DFT (PBEsol) run on ordered Hf0.6Zr0.4N in R-3m, no. 166 (remark: doubtful: it includes the strain energy of another functional's geometry) finished: heat of formation = -1.96 eV atom⁻¹
DFT (PBE) run on indium aluminum oxide InAlO3 in R3c, no. 161 finished: calculated band-gap energy = 2.51 eV
WC run on intermetallic PtNi2 in I4/mmm, no. 139 finished: DOS near E_F (about ±0.4 eV) = 1.459 states/eV per atom, spin polarization ratio near the Fermi energy = -46.58 %, largest atomic spin magnetic moment = 0.663 μ_B
optB86b-vdW run on scandium niobium selenide ScNbSe4 in P-6m2, no. 187 finished: DOS near E_F (about ±0.2 eV) = 1.033 states/eV per atom
SevenNet-0 (machine-learned potential) run on hexagonal La2O3 in P-3m1, no. 164, -0.5% biaxial strain parallel to (0001) finished: elastic strain energy = 0.523 meV/atom, mean in-plane normal stress in the tension-positive convention = -1.010 GPa
DFT (PBEsol) run on silver tungsten oxide AgWO3 in Pm-3m, no. 221 finished: average volume per atom = 11.7 A^3/atom
r2SCAN meta-GGA run on yttrium scandium indium nitride YSc3InN5 in Imm2, no. 44, under 10 GPa pressure finished: longest N bond length in the first coordination shell = 2.354 Å, relative volume change = -4.556 %
DFT (PBEsol) run on intermetallic NiAl2 in P-3m1, no. 164, [0001] axis strained uniaxially by -2.4% finished: strain averaged over the two transverse directions = 0.601 %
HSE06@PBE run on rutile SnO2 in P42/mnm, no. 136, +2% biaxial strain parallel to (001) finished: calculated min. direct gap = 2.525 eV [experimental value: unstrained SnO2 (P42/mnm): band gap 3.6 eV (300 K, optical)]
DFT-LDA run on SbTaO4 in Cmmm, no. 65 (remark: doubtful) finished: harmonic average of the effective mass of holes over crystal directions = 1.369 m_0
revPBE run on CoNi3Si8 in Pmmm, +2% biaxial strain in the (001) plane finished: DOS near E_F (about ±0.4 eV) = 0.228 states/eV per atom
r2SCAN meta-GGA run on NaGeNO in Pca21, no. 29, shear strain of +4.5% between the [001] and [010] directions finished: calculated min. direct gap = 3.494 eV
r2SCAN meta-GGA run on Mo2RuCuAl8 in Pmm2, -1% biaxial strain in the (001) plane finished: DOS near E_F (about ±0.4 eV) = 0.433 states/eV per atom, elastic strain energy = 3.654 meV/atom, mean in-plane normal stress in the tension-positive convention = -3.404 GPa
SevenNet-0 (machine-learned potential) run on Cr2WMoN4 in Pmm2, -0.75% biaxial strain in the (001) plane finished: average volume per atom = 9.4 A^3/atom
PET-OMat-S (machine-learned potential) run on B20 RhSi in P213, no. 198 finished: average volume per atom = 13.1 A^3/atom [experimental value: RhSi (P21/c): volume 13.04 Å³/atom (diffraction)]
MACE-MPA-0 (machine-learned potential) run on BaSrTi2O6 in Fm-3m, +0.75% biaxial strain in the (001) plane finished: elastic strain energy = 1.422 meV/atom, mean in-plane normal stress in the tension-positive convention = 2.360 GPa
RPBE run on Y3CF5 in P-62m, no. 189, under 4 GPa pressure finished: calculated min. direct gap = 1.213 eV
r2SCAN meta-GGA run on Hg3ZnS2Se2 in Cm finished: density ρ = 7.078 g/cm3, mean distance to the closest neighbouring atom = 2.483 Å, b = 4.182 Å, lattice constant c = 7.249 Å, angle β between the conventional lattice vectors a and c = 117.4 degrees, avg. NN distance at the Hg site (4 neighbors) = 2.610 Å
HSE06 hybrid DFT run on MgPbSeTe in P3m1, no. 156, under 4.5 GPa pressure finished: calculated min. direct gap = 1.478 eV
DFT (PBE) run on Li2PdH4 in I4/mmm, +3% biaxial strain in the (001) plane finished: out-of-plane strain ε_⊥ for the (001) orientation = -0.511 %
HSE06@PBE run on ordered Cd0.5Zn0.5SnO2 in P4mm, no. 99 finished: calculated min. direct gap = 1.717 eV
DFT (PBE) run on ruthenium cobalt nickel silicide RuCo2Ni2Si10 in R-3m, no. 166, -1% biaxial strain parallel to (0001) finished: DOS near E_F (about ±0.4 eV) = 0.262 states/eV per atom, elastic strain energy = 2.870 meV/atom, mean in-plane normal stress in the tension-positive convention = -3.512 GPa
PET-OMat-S+D3(BJ) (machine-learned potential) run on indium arsenide InAs, [111] axis strained uniaxially by +0.75% (remark: without LO-TO splitting) finished: maximum zone-center phonon frequency (no LO-TO splitting) = 208 1/cm [experimental value: unstrained InAs (F-43m): highest zone-centre phonon 217 cm⁻¹ (at room temperature, by Raman scattering)]
vdW-DF-cx run on ordered Rb2Zn0.5Hg0.5Cl4 in Pm, no. 6, lattice fixed to that of Cs4ZnHgCl8 finished: effective mass of electrons = 0.84 m_0
DFT (PBE) run on La2ScAlO6 in P4/mmm, on the lattice of La2GaAlO6 finished: mean distance to the closest neighbouring atom = 2.048 Å, avg. NN distance at the Sc site (6 neighbors) = 1.972 Å
PET-MAD-S 1.6 (machine-learned potential) run on AlGa2P2Sb in I-4m2, no. 119 finished: C44 = 53.92 GPa
DFT (PBE) run on zirconium tungsten nitride ZrWN2 in P4/mmm, no. 123, under 3 GPa pressure finished: average volume per atom = 11.0 A^3/atom
rigid-ion Morse (force field) run on TiSiO4 in Pnc2, no. 30, -3% biaxial strain parallel to (001) (remark: doubtful: it relaxed to a cell whose proportions differ from the given one's by over 8%) finished: average volume per atom = 9.5 A^3/atom
DFT-LDA run on Sn4S5Se3 in P3m1, -3% biaxial strain in the (0001) plane finished: elastic strain energy = 20.39 meV/atom, mean in-plane normal stress in the tension-positive convention = -4.974 GPa
DFT (PBE) run on ordered Sc0.6Al0.4N in R-3m, no. 166, -1.5% biaxial strain parallel to (0001) finished: out-of-plane strain ε_⊥ for the (0001) orientation = 0.521 %
SCAN run on Pt2Ir2GeSi3 in Pm (remark: doubtful: it includes the strain energy of another functional's geometry) finished: heat of formation = -0.76 eV atom⁻¹
DFT (PBEsol) run on B2 CoAl in Pm-3m, no. 221 (remark: without LO-TO splitting) finished: maximum zone-center phonon frequency (no LO-TO splitting) = 341 1/cm